Computed values

wurtzite AlN (P63mc), at 4 GPa
functional: PBEsol
V/N: 10.3 Å³ per atom
experiment: AlN (P63mc) at ambient pressure: volume 10.43 Å³/atom (diffraction)